First-principles data

SevenNet-l3i5 (machine-learned potential) gives InFe3O6 (space group R3) a C44 of 67.42 GPa, a Poisson's ratio (Voigt–Reuss–Hill average) of 0.326, a polycrystalline longitudinal sound velocity of 6.888 km s⁻¹, a polycrystalline shear wave velocity of 3.498 km s⁻¹ and a θ_D from elastic constants of 521.6 K.
GFN1-xTB (tight binding) predicts that ordered Sn0.8Si0.2 (space group R-3m) has a C44 of 9.91 GPa, a Poisson's ratio (Voigt–Reuss–Hill average) of 0.442, a Vickers hardness (empirical model) of 1.057 GPa, a polycrystalline longitudinal sound velocity of 3.567 km s⁻¹, a polycrystalline shear wave velocity of 1.148 km s⁻¹ and a θ_D from elastic constants of 123.3 K.
LDA predicts that zirconium monogermanide (ZrGe) (space group Fm-3m) has a C44 of 25.70 GPa.
PET-OMAD-S (machine-learned potential) predicts that Zn3SeTe2 (space group P-3m1) has a C44 of 36.02 GPa, a Poisson's ratio (Voigt–Reuss–Hill average) of 0.315, a polycrystalline longitudinal sound velocity of 3.832 km s⁻¹, a polycrystalline shear wave velocity of 1.993 km s⁻¹ and a θ_D from elastic constants of 239.9 K.
GFN1-xTB (tight binding) predicts that Sn2GeSi (space group R3m) has a C44 of 15.52 GPa, a Poisson's ratio (Voigt–Reuss–Hill average) of 0.369, a Vickers hardness (empirical model) of 2.139 GPa, a polycrystalline longitudinal sound velocity of 3.670 km s⁻¹, a polycrystalline shear wave velocity of 1.673 km s⁻¹ and a θ_D from elastic constants of 185.5 K.
PET-OMat-S (machine-learned potential) gives In3Ga2P5 (space group R3m) a C44 of 31.77 GPa.
EAM (force field) predicts that Ti2AlCu (space group P4/mmm) has a C44 of 50.69 GPa, a Poisson's ratio (Voigt–Reuss–Hill average) of 0.355, a polycrystalline longitudinal sound velocity of 5.067 km s⁻¹, a polycrystalline shear wave velocity of 2.399 km s⁻¹ and a θ_D from elastic constants of 318.8 K.
PET-MAD-S 1.6 (machine-learned potential) gives ordered Nb0.5Ta0.5B (space group P4/mmm) (constrained to the NbTaC2 lattice) a C44 of 137.5 GPa, a Poisson's ratio (Voigt–Reuss–Hill average) of 0.225, a polycrystalline longitudinal sound velocity of 6.909 km s⁻¹, a polycrystalline shear wave velocity of 4.114 km s⁻¹ and a θ_D from elastic constants of 606.0 K.
PET-MAD-S 1.6 (machine-learned potential) predicts that InAl2P3 (space group P3m1) has a C44 of 34.79 GPa.
PET-OMat-S (machine-learned potential) gives Sn2SSe (space group R-3m) (on the lattice of Pb2SSe) a C44 of 28.76 GPa, a Poisson's ratio (Voigt–Reuss–Hill average) of 0.247, a polycrystalline longitudinal sound velocity of 3.529 km s⁻¹, a polycrystalline shear wave velocity of 2.046 km s⁻¹ and a θ_D from elastic constants of 221.2 K.
MACE-MPA-0 (machine-learned potential) predicts that Ti3Ir3GeSi2 (space group P-62m) has a C44 of 96.47 GPa, a Poisson's ratio (Voigt–Reuss–Hill average) of 0.330, a polycrystalline longitudinal sound velocity of 5.272 km s⁻¹, a polycrystalline shear wave velocity of 2.658 km s⁻¹ and a θ_D from elastic constants of 360.4 K.
MACE-MPA-0 (machine-learned potential) predicts that LuSi2NbO8 (space group I-4m2) has a C44 of 82.69 GPa, a Poisson's ratio (Voigt–Reuss–Hill average) of 0.306, a polycrystalline longitudinal sound velocity of 7.515 km s⁻¹, a polycrystalline shear wave velocity of 3.975 km s⁻¹ and a θ_D from elastic constants of 591.9 K.
SevenNet-l3i5+D3(BJ) (machine-learned potential) predicts that B2NP (space group P-6m2) (remark: doubtful: it relaxed to a cell whose proportions differ from the given one's by over 8%) has a C44 of 4.43 GPa.
PET-OMAD-S+D3(BJ) (machine-learned potential) gives tripotassium arsenide (K3As) (space group P6_3/mmc) a C44 of 6.00 GPa, a Poisson's ratio (Voigt–Reuss–Hill average) of 0.268, a polycrystalline longitudinal sound velocity of 3.390 km s⁻¹, a polycrystalline shear wave velocity of 1.909 km s⁻¹ and a θ_D from elastic constants of 196.0 K.
r2SCAN predicts that Au (space group Fm-3m) has a C44 of 25.53 GPa, a Poisson's ratio (Voigt–Reuss–Hill average) of 0.444, a polycrystalline longitudinal sound velocity of 3.090 km s⁻¹, a polycrystalline shear wave velocity of 0.979 km s⁻¹ and a θ_D from elastic constants of 127.8 K. In the lab, it shows a C44 of 42 GPa (fcc), a Poisson's ratio of 0.42, a longitudinal speed of sound of 3104 m/s, or 3.104 km/s, a transverse speed of sound of 1.2 km/s (polycrystal, 295 K) and a Debye temperature of 175 K (from electrical resistivity).
RPBE gives magnesium tin nitride (MgSnN2) (space group P3m1) (remark: doubtful) a C44 of 43.06 GPa, a Poisson's ratio (Voigt–Reuss–Hill average) of 0.282, a polycrystalline longitudinal sound velocity of 5.986 km s⁻¹, a polycrystalline shear wave velocity of 3.299 km s⁻¹ and a θ_D from elastic constants of 442.3 K.